Compound, Symmetry, Case, Method, Remark, Result, experiment
HfZr3O8, Pm, -2.4% biaxial strain in the (001) plane, DFT-PBEsol, -, computed band-gap energy 4.24 eV, -
ZrTi3Si4, Pm, -, PET-MAD-S 1.6 (machine-learned potential), -, formation energy -0.83 eV per atom, -
Hf4CN3, #221, -, DFT-PBE, -, formation energy -1.61 eV per atom, -
Zr2Nb4C3N3, #156, -2.4% isotropic strain within the (10-10) plane, SevenNet-0 (machine-learned potential), -, mean atomic volume 11.4 Å³/atom, -
Mg2TiGeO6, R3, -1% biaxial strain in the (0001) plane, rigid-ion Morse (force field), -, strain energy per atom 2.828 meV per atom; average of the two in-plane principal stresses (tension taken as positive) -4.484 GPa, -
Li8HfO6, #148, -, DFT-PBEsol, doubtful, CBM effective mass 1.49 m0, -
WMnFe4, #186, -, DFT-PBEsol, -, net magnetization 0.98 Bohr magnetons per atom, -
GaAlN2, #156, -1% axial strain in the [1-100] direction, HSE06@PBE, -, computed band-gap energy 3.85 eV, -
NiCu, #129, -, DFT-PBE, doubtful, net magnetization 0.18 Bohr magnetons per atom, -
KNbS3, #160, -, PBE0, -, computed smallest valence-to-conduction band gap at the same k-point 2.824 eV, -
InS, #225, -, PBEsol+SOC, -, density of electronic states g(E) within roughly 0.2 eV on either side of the Fermi level 0.485 states/eV per atom, -
4H-SiC, -, "+2% equibiaxial strain in (11-20), other strain components zero", DFT-r2SCAN, -, computed smallest valence-to-conduction band gap at the same k-point 3.616 eV, "unstrained SiC (3C, F-43m): smallest direct gap = 6.0 eV (298 K)"
stannite-type Cu2ZnGeSe4, -, under 4 GPa pressure, PET-OMat-S (machine-learned potential), -, mean atomic volume 21.3 Å³/atom, Cu2ZnGeSe4 (I-42m) at ambient pressure: volume = 21.73 Å³/atom (diffraction)
PbSnI6, #146, "-2.4% strain along [11-20], no Poisson relaxation", MACE-MPA-0+D3(BJ) (machine-learned potential), -, strain energy per atom 1.473 meV per atom; applied uniaxial stress (σ > 0 for tension) -0.488 GPa, -
TaNbCN, #186, +1.6% isotropic strain within the (0001) plane, DFT-PBEsol, -, strain perpendicular to the (0001) plane -1.032 %, -
Cd4PTe2Br, #25, -, GLLB-SC, -, CBM effective mass 0.11 m0, -
α-NaVO2, -, -, SevenNet-l3i5+D3(BJ) (machine-learned potential), not the ground state, lowest q = 0 optical phonon frequency ν_opt (minus sign if imaginary) 155.2 cm-1, -
LiAgCl3, #161, -, DFT-r2SCAN, -, computed band-gap energy 0.00 eV, -
CoAg3Cu2, #99, under 1.5 GPa pressure, DFT-PBE, -, density of electronic states g(E) within roughly 0.2 eV on either side of the Fermi level 0.729 states/eV per atom; spin polarization ratio near the Fermi energy -58.08 %; largest on-site spin moment 1.641 μ_B, -
TaWC2, #166, "-4.5% equibiaxial strain in (10-10), other strain components zero", DFT-PBEsol, -, density of electronic states g(E) within roughly 0.2 eV on either side of the Fermi level 0.334 states/eV per atom; mean carrier speed at the Fermi energy 8.133 10⁵ m/s; strain energy per atom 132.2 meV per atom; average of the two in-plane principal stresses (tension taken as positive) -49.72 GPa, -
Fe2Co, #69, -, DFT-PBEsol, -, formation energy 0.00 eV per atom, -
YInAl2N4, #8, -, DFT-PBE, -, average of the 5 shortest interatomic distances from the Al site 2.112 Å, -
Ga6NP5, #21, +1.2% isotropic strain within the (001) plane, GFN1-xTB (tight binding), -, mean atomic volume 21.1 Å³/atom, -
SbB7N8, #38, -, DFT (LDA), doubtful, density of electronic states g(E) within roughly 0.4 eV on either side of the Fermi level 0.190 states/eV per atom, -
ZrHfSe4, #164, -, PET-MAD-S 1.6 (machine-learned potential), doubtful: it includes the strain energy of another functional's geometry, formation energy -1.54 eV per atom, -
SnSi4C3Ge2, R3m, -, DFT-r2SCAN, doubtful: it includes the strain energy of another functional's geometry, formation energy 0.13 eV per atom, -
CrP, #194, -, DFT-PBE, doubtful, mean atomic volume 17.5 Å³/atom, CrP (Pnma): volume = 12.47 Å³/atom (diffraction)
Ag4PdNiSn2, #6, +2% isotropic strain within the (001) plane, DFT-PBEsol, -, mean atomic volume 16.9 Å³/atom, -
LuGaAl2O6, #8, -, DFT-PBEsol, -, mean atomic volume 10.8 Å³/atom, -
Sn2SSe, #31, -1% isotropic strain within the (010) plane, GW (G0W0@PBE), -, computed band-gap energy 0.73 eV, -
KLi6BiO6, R-3m, +0.5% uniaxial strain along [1-100], DFT-PBE, -, lowest q = 0 optical phonon frequency ν_opt (minus sign if imaginary) 79.09 cm-1; mean clamped-ion dielectric constant 3.837; directionally averaged long-wavelength refractive index 1.959, -
Mn3Co5, #229, -, MEAM (force field), -, Hill shear modulus 32.97 GPa; modulus of elasticity (Hill average) 93.29 GPa; c11 184.3 GPa; c12 181.6 GPa; c44 103.6 GPa, -